Within HSE06, AlGaS3 [Pmm2] is found to have a mean atomic volume of 22 A^3/atom. Within MACE-MPA-0 (machine-learned potential), cubic Zr3TiN [Pm-3m, cubic] is found to have a mean atomic volume of 18 A^3/atom. Within HSE06, tetragonal tricalcium aluminate [I4/mmm, tetragonal] is found to have a mean atomic volume of 11 A^3/atom. In experiments on Ca3Al2O6 (Pm-3m), the volume is 13.43 Å³/atom (diffraction). Within PET-OMat-S+D3(BJ) (machine-learned potential), cubic NaBaCdSb [F-43m, cubic] is found to have a mean atomic volume of 32 A^3/atom. Within r²SCAN+D3(BJ), monoclinic C16H12Te2 [P21, monoclinic] is found to have a mean atomic volume of 12 A^3/atom. trigonal Hf2C [P-3m1, trigonal] was studied in PBEsol, where its mean atomic volume equals 16 A^3/atom. B2 scandium antimonide was studied in WC, where its mean atomic volume equals 23 A^3/atom. Experimentally, ScSb (Fm-3m) has a volume of 24.87 Å³/atom (diffraction). cubic V2MoFe [Fm-3m, cubic] was studied in r²SCAN+rVV10, where its mean atomic volume equals 13 A^3/atom. Within PBEsol+D3(BJ), wurtzite indium(III) nitride is found to have a mean atomic volume of 15 A^3/atom. Experimentally, it has a volume of 15.39 Å³/atom (diffraction). Within PBEsol, hexagonal Zr5Ge3 [P63/mcm, hexagonal] (at 6 GPa) is found to have a mean atomic volume of 19 A^3/atom. Within PBEsol, trigonal Ga2AlNSb2 [P3m1, trigonal] is found to have a mean atomic volume of 23 A^3/atom. Within HSE06, orthorhombic ZrW2C2 [Immm, orthorhombic] is found to have a mean atomic volume of 13 A^3/atom. monoclinic C7H5Bi [Pc, monoclinic] was studied in HSE06+D3, where its mean atomic volume equals 12 A^3/atom. Within PBEsol, Cu2CdGeSeS3 [Cm] (Cm order with 67% unlike pairs) is found to have a mean atomic volume of 20 A^3/atom. BaLi4GeSi2 [P4/mmm] was studied in BEEF-vdW, where its mean atomic volume equals 22 A^3/atom. Within MACE-MPA-0+D3(BJ) (machine-learned potential), TeO3 [Ama2] is found to have a mean atomic volume of 17 A^3/atom. In the lab, TeO3 (R-3c) shows a volume of 11.35 Å³/atom (diffraction). trigonal ordered Sr0.5Ca0.5O [P-3m1, trigonal] was studied in r2SCAN, where its mean atomic volume equals 15 A^3/atom. α-Ti3C2Si (at 6 GPa) was studied in r²SCAN+rVV10, where its mean atomic volume equals 12 A^3/atom. In the lab, Ti3C2Si (P63/mmc) at ambient pressure shows a volume of 11.89 Å³/atom (diffraction). Within r2SCAN, tetragonal HfZrTi6Mn4 [I4/mmm, tetragonal] (at 20 GPa) is found to have a mean atomic volume of 14 A^3/atom. cubic ordered Al0.75In0.25N [Pm-3m, cubic] was studied in r2SCAN, where its mean atomic volume equals 10 A^3/atom. triclinic C2H7N3S2 [P-1, triclinic] (at 1 GPa) was studied in rVV10, where its mean atomic volume equals 9 A^3/atom. Within HSEsol, tetragonal KAuH3 [I4/mmm, tetragonal] is found to have a mean atomic volume of 14 A^3/atom. Within PBEsol, trigonal Cd2ZnS2Te [P3m1, trigonal] (uniaxial strain ε = -0.75% along [1-100]) is found to have a mean atomic volume of 26 A^3/atom. monoclinic HfMnAu6 [C2/m, monoclinic] (uniaxial strain ε = +3.6% along [010]) was studied in HISS, where its mean atomic volume equals 18 A^3/atom.